[GGA-PBEsol] rock-salt YN (Fm-3m), +0.75% uniaxial strain along [001] (remark: doubtful: the gap is so narrow that the bands may be crossed or inverted): calculated minimum direct energy gap = 0.433 eV [experimental value: unstrained YN (Fm-3m): smallest direct gap 1.45 eV (powder, optical absorption edge)]
[evGW0@PBEsol] ordered Mg0.5Zn0.5S (P-4m2), +1.5% (001) biaxial strain, out-of-plane dimension fixed: calculated minimum direct energy gap = 4.071 eV
[rev-vdW-DF2] tetradymite-type Bi2Se2Te, uniaxial [0001] strain of +2.4%: calculated minimum direct energy gap = 0.612 eV [experimental value: unstrained Bi2Se2Te (alloy, R-3m): band gap 0.25 eV (ARPES at 10-80 K)]
[DD-r²SCANH] Pb2LaTaO6 (R-3): calculated minimum direct energy gap = 4.455 eV